Ba2BS6 (P21/c): theory against experiment

Volume. Calculations give 25.11 Å³/atom with r2SCAN+rVV10. Measurements give 25.32 Å³/atom (296 K, diffraction).